Simulation summary

r²SCAN gives Zn2CuCaSe4 (I-42m) (uniaxial strain ε = +1.2% along [110]) a cell volume per atom of 25 Å³ per atom.

HSE06 predicts that Ag4PdCa5 (P4/mmm) (uniaxial strain ε = +0.5% along [100]) has a cell volume per atom of 26 Å³ per atom.

r²SCAN predicts that Al4CuIrBa2 (Amm2) (biaxial ε∥ = -1.2%, (100) plane) has an a of 7.356 angstrom, a b of 4.184 angstrom, a unit-cell parameter c of 12.20 angstrom, a ρ of 5.647 g/cm³, a ⟨dNN⟩ of 2.699 angstrom and a distance from iridium to the closest atom in its first coordination shell of 2.525 angstrom.

PET-MAD-S 1.6 (machine-learned potential) gives Ta2SC (P6_3/mmc) a GH of 101.5 GPa, a polycrystalline Young's modulus (Hill) of 258.9 GPa, a second-order elastic constant C11 of 303.9 GPa, a second-order elastic constant C12 of 90.69 GPa, a second-order elastic constant C13 of 158.1 GPa and a second-order elastic constant C33 of 327.0 GPa.

BEEF-vdW predicts that ZrMnCoSn (F-43m) has a compression modulus of 160 GPa.

PBEsol gives SnCdAg2S2Se2 (Ama2) a formation energy per atom of -0.2 eV per atom.

optB88-vdW predicts that PtSrCl6 (R-3m) (remark: doubtful: it includes the strain energy of another functional's geometry) has a formation energy per atom of -1.4 eV per atom.

HSE06 predicts that Lu3O (P63/mcm) (+1.6% biaxial strain in the (10-10) plane) has a density of states within about 0.2 eV of the Fermi energy of 0.616 states/eV per atom, an energy relative to the unstrained structure of 4.687 meV per atom and a ⟨σ∥⟩ (tension positive) of 2.130 GPa.

r2SCAN+rVV10 gives C14H24N2NiO15P4 (C2/c) (biaxial ε∥ = +2%, (001) plane) a cell volume per atom of 9 Å³ per atom. Experiment gives unstrained C14H24N2NiO15P4 (C2/c) a volume of 9.56 Å³/atom (293 K, diffraction).

PBEsol predicts that Ga5N2PAs2 (R3m) has a cell volume per atom of 17 Å³ per atom.

MS-PBEl predicts that Ru3As (Pm-3n) has a cell volume per atom of 14 Å³ per atom.

CAM-B3LYP predicts that V2MgO4 (I4_1/amd) (under 10 GPa) has a largest atomic spin magnetic moment of 1.791 μ_B. When V2MgO4 (I41/amd) at ambient pressure is measured, the ordered moment is 0.7 μB (for V, neutron diffraction).

PET-OMat-S (machine-learned potential) gives GaIn2KI4 (P2/m) a formation energy per atom of -0.8 eV per atom.

TASK gives Tl2Ba3O6 (I4/mmm) a density of states within about 0.4 eV of the Fermi energy of 0.050 states/eV per atom.

HSE06 predicts that GaIn3Mg4 (P4/mmm) (remark: doubtful: it includes the strain energy of another functional's geometry) has a formation energy per atom of -0.1 eV per atom.

GAM gives AlTi2Si2 (Immm) a formation energy per atom of -0.8 eV per atom.

PBEsol predicts that Al2NiPt (Fm-3m) has a lowest zone-centre optic mode frequency (negative when imaginary) of 121.2 1/cm.

LDA gives Au2AgCsSe2 (C2/m) a harmonic mean of the directional hole effective masses of 0.527 m0.

PBEsol gives CrSn2Te2F2 (P-4m2) (remark: not the ground state) a density of states within about 0.4 eV of the Fermi energy of 0.536 states/eV per atom and a largest atomic spin magnetic moment of 3.408 μ_B.

r²SCAN predicts that AlMo4Ti (C2/m) (uniaxial strain ε = +1.5% along [001]) has an a of 9.786 angstrom, a b of 3.163 angstrom, a unit-cell parameter c of 6.412 angstrom, a ρ of 8.073 g/cm³, a ⟨dNN⟩ of 2.658 angstrom and a distance from molybdenum to the closest atom in its first coordination shell of 2.616 angstrom.

MACE-MPA-0 (machine-learned potential) predicts that Ni9Fe2Co (P4/mmm) (remark: without LO-TO splitting) has a highest Γ-point phonon frequency of 266 1/cm.

PET-OMAD-S (machine-learned potential) gives Pt5Rh2 (C2/m) a GH of 91.20 GPa, a polycrystalline Young's modulus (Hill) of 245.9 GPa, a Voigt-Reuss-Hill Poisson ratio ν_VRH of 0.348, a polycrystalline longitudinal sound velocity of 4.510 km/s, a polycrystalline transverse sound velocity of 2.177 km/s and a θD from elastic constants of 298.3 K.

r²SCAN predicts that CdLi4P2 (R-3m) has a harmonic mean of the directional hole effective masses of 0.650 m0.

PET-OMat-S (machine-learned potential) gives Y3PdAg2 (P4/mmm) a compression modulus of 69 GPa.